First-principles data

M-TaYO$_4$ (space group C2/c, no. 15) was studied in PBEsol, where its volumetric mass density equals 7.650 g/cm3, its average nearest-neighbor distance ⟨d$_{NN}$⟩ equals 1.961 angstrom, its unit cell dimension a equals 6.940 angstrom, its unit cell dimension b equals 10.90 angstrom, its unit cell dimension c equals 5.040 angstrom and its interaxial angle β in the conventional cell equals 130.5 deg. In the lab, TaYO4 (C2/c) shows b = 10.931 Å (powder X-ray diffraction, on the paper's own axes). In the lab, TaYO4 (phase not stated) shows a density of 7.5 g/cm³ (Nb-activated phosphor).

YHf2Zr (space group Pmm2) was studied in PBEsol, where its volumetric mass density equals 9.453 g/cm3, its average nearest-neighbor distance ⟨d$_{NN}$⟩ equals 3.144 angstrom, its unit cell dimension a equals 3.246 angstrom, its unit cell dimension b equals 5.130 angstrom, its unit cell dimension c equals 5.666 angstrom and its mean bond length between the Y site and its 12 nearest neighbours equals 3.236 angstrom.